DFT results

MACE-MPA-0 (machine-learned potential) predicts that Ca3PbSn2O9 in P-3m1 has an energy of formation of -2.03 eV/atom.
As measured, unstrained PdSe2 (distorted pyrite-type orthorhombic, Pbca) has a density of 6.77 g/cm³. r2SCAN predicts that 1T-PdSe2 (uniaxial strain ∥ [0001]: +1.2%) has a lattice constant a of 3.751 Å, a lattice constant c of 5.092 Å, a density of 7.075 g/cm³, a mean distance to the nearest neighbour of 2.526 Å, a shortest distance from Se to its first shell of neighbours of 2.526 Å and a longest distance from Se to its first shell of neighbours of 2.526 Å.
PET-OMAD-S (machine-learned potential) predicts that Cs2AgSiBr5Cl in I4mm, No. 107 has a lowest optical phonon at the zone centre (negative if imaginary) of 28.52 cm⁻¹.
rev-vdW-DF2 predicts that SnReS3Se in C2/m has an energy of formation of -0.28 eV/atom.
PBEsol gives Sr4PbSnS6 in C2/m a median energy of the optical transitions of 4.432 eV.
PBEsol predicts that ordered AlP0.25As0.25Sb0.5 in Amm2, No. 38 (pressure: 1 GPa) has an elastic Debye temperature of 341.7 K.
Experimentally, unstrained V2O5 (Pmmn) has a smallest direct gap of 2.3 eV (powder, diffuse reflectance). PBEsol gives alpha-V2O5 (+1.5% shear, axes [010] and [001]) a calculated smallest direct gap of 2.039 eV.
r2SCAN predicts that a 2D sheet of VOCl (biaxial in-plane strain ε = +4.8%) has a net moment of 0.67 μB/atom.